First-principles data

kagome FeSn (P6/mmm) by DFT-r2SCAN (remark: metallic, and in good metals electrons carry most of the heat) → carrier thermal conductivity LσT at 300 K calculated with PBEsol 24 W/(m·K), B/G ratio 1.82, vl 4.58 km/s, transverse wave speed cT 2.58 km/s, average acoustic velocity 2.87 km/s, θ_Debye 324 K, minimum lattice contribution to the thermal conductivity 0.78 W/(m·K); vs observed: Debye temperature = 311 K (calorimetric, low-temperature heat capacity)